revPBE predicts that scheelite-type barium tungsten oxide has a bulk modulus of 48 GPa. Experimentally, it has a bulk modulus of 57 GPa.
BLYP predicts that AlB2-type magnesium diboride has a bulk modulus of 142 GPa. In the lab, it shows a bulk modulus of 151 GPa.
PBE0 predicts that CInZr2 MAX phase has a length of lattice vector a of 3.347 Å and a lattice parameter c of 15.034 Å. In the lab, it shows a = 3.349 Å (powder, X-ray diffraction).
r2SCANh gives X2-yttrium oxyorthosilicate a static dielectric constant ε0 of 11. In the lab, Y2SiO5 (C2/c) shows a static permittivity of 11.47 (greatest principal value, infrared generalized ellipsometry).
RPBE gives rocksalt hafnium(III) nitride a heat of formation of -1.5 eV per atom. Experiment gives it a formation enthalpy of -1.91 eV/atom (B1, 298 K).
r2SCAN0 gives zero-dimensional perovskite tetracesium lead hexabromide (space group R-3c) a calculated direct gap Eg^dir of 5.70 eV. In experiments on it, the optical gap is 3.6 eV (powder, 295 K, diffuse reflectance).
vdW-DF3-opt2 predicts that TmNi2B2C (thulium nickel borocarbide) (space group I4/mmm) has a volume per atom of 11 Å³ per atom.
r2SCAN+D3 predicts that M'-yttrium orthotantalate (space group P2/c) has a heat of formation of -3.6 eV per atom. Experiment gives it a formation enthalpy of -2067 kJ/mol (M' monoclinic, powder, 298 K, oxide melt solution calorimetry with literature oxide enthalpies).
MS2 gives Pd2TiIn (space group Fm-3m) a volume per atom of 16 Å³ per atom.
r2SCAN+rVV10 predicts that D022 vanadium trialuminide has a volume per atom of 14 Å³ per atom.
PET-OMATPES (a learned potential that was trained on r2SCAN), at its own relaxed structure and not DFT's predicts that C14 Laves phase NbFe2 (space group P63/mmc) has a volume per atom of 14 Å³ per atom.
vdW-DF2 predicts that bismuthinite (Bi2S3) (space group Pnma) has a heat of formation of -0.4 eV per atom. Experimentally, Bi2S3 (Pnma) has a formation enthalpy of -143 kJ/mol.
MS2 predicts that Cr3Si (trichromium silicide) (space group Pm-3n) has a volume per atom of 11 Å³ per atom. In experiments on Cr3Si (Pm-3n), the volume is 11.81 Å³/atom (diffraction).
DD-r2SCANH with spin-orbit coupling predicts that Ge3Ru2 (space group P-4c2) (at the r²SCAN equilibrium geometry) has a calculated direct gap Eg^dir of 0.63 eV. As measured, Ge3Ru2 (P-4c2) has a band gap of 0.34 eV (tetragonal high-temperature phase, high-temperature phase, gap derived from resistivity, resistivity vs temperature).
revPBE+D3 gives FeAl (iron monoaluminide) (space group Pm-3m) a heat of formation of -0.4 eV per atom. Measurements on FeAl (Pm-3m) find a formation enthalpy of -50 kJ/mol (B2).
revPBE gives tetragonal zircon bismuth vanadium tetraoxide a volume per atom of 15 Å³ per atom. Experimentally, it has a volume of 14.63 Å³/atom (diffraction).
PET-OMATPES (a learned potential that was trained on r2SCAN), at its own relaxed structure and not DFT's predicts that Sc5Si3 (space group P63/mcm) has a heat of formation of -0.8 eV per atom. When it is measured, the formation enthalpy is -719.1 kJ/mol (solute-solvent drop calorimetry at 1473 K).
HSE06 predicts that B6BrK3O10 (space group R3m) has a length of lattice vector a of 10.101 Å and a lattice parameter c of 8.979 Å. Experimentally, it has a = 10.125, c = 8.869 Å (296 K, diffraction).
QSGW predicts that BIn2O12P3 (space group P63/m) (at the r²SCAN equilibrium geometry) has a calculated direct gap Eg^dir of 9.04 eV.
AM05 predicts that Ag2NbP2S8 (space group Pnma) has a length of lattice vector a of 12.293 Å, a unit-cell parameter b of 26.273 Å and a lattice parameter c of 6.817 Å. Experimentally, it has a = 12.219, b = 26.372, c = 6.752 Å (diffraction, on the paper's own axes).
revPBE gives fayalite (iron(II) orthosilicate) a volume per atom of 11 Å³ per atom. As measured, it has a volume of 10.78 Å³/atom (296 K, diffraction).
SCAN predicts that CaC2-type LuC2 (space group I4/mmm) has a heat of formation of -0.3 eV per atom. In experiments on it, the formation enthalpy is -117 kJ/mol, or -0.404 eV/atom (298 K).
HSE06 predicts that Co2GaV (space group Fm-3m) has a heat of formation of -0.3 eV per atom. In experiments on Co2GaV (Fm-3m), the formation enthalpy is -113.6 kJ/mol, or -0.2943 eV/atom (powder, 298 K, high-temperature direct synthesis calorimetry).
r2SCAN with independent particles and G0W0's gap gives chalcopyrite AgGaS2 (space group I-42d) (on the r2SCAN structure) a high-frequency dielectric constant of 5.81. As measured, it has an electronic permittivity of 5.7 (optical reflectivity).
HSE06 with spin-orbit coupling predicts that CsCuS3Zr (space group Cmcm) (at the r²SCAN equilibrium geometry) has a calculated Eg of 1.5 eV. Experiment gives it a band gap of 1.42 eV (diffuse reflectance).
HSE06 predicts that O20P5Rb3Ti3 (space group Pca21) (at the r²SCAN equilibrium geometry) has a calculated Eg of 4.3 eV. Experimentally, it has a band gap of 3.54 eV (orthorhombic, UV-Vis diffuse reflectance).
OFR2 gives 1T-TiTe2 (space group P-3m1) a heat of formation of -0.8 eV per atom. Experimentally, TiTe2 (P-3m1) has a formation enthalpy of -0.736 eV/atom.
r²SCAN gives NdGaO3 (neodymium gallium oxide) (space group Pnma) a heat of formation of -2.9 eV per atom.
revTPSS gives NaMgF3 (sodium magnesium trifluoride) (space group Pnma) an elastic stiffness constant C33 of 121 GPa, an elastic stiffness constant C44 of 40.0 GPa and an elastic stiffness constant C66 of 44.6 GPa.
vdW-DF3-opt2 predicts that BiPS4 (bismuth tetrathiophosphate) (space group Ibca) has a length of lattice vector a of 10.937 Å, a unit-cell parameter b of 10.676 Å and a lattice parameter c of 19.357 Å. When it is measured, a = 10.601, b = 11.112, c = 19.661 Å (diffraction, on the paper's own axes).
B3LYP gives zircon-type yttrium orthoarsenate (space group I41/amd) (at the r²SCAN equilibrium geometry) a calculated Eg of 6.4 eV.
vdW-DF2 predicts that cubic barium difluoride has a Γ-point TO mode frequency of 178 1/cm. Experiment gives it a zone-centre TO phonon of 184 cm⁻¹ (fluorite, F1u mode, infrared).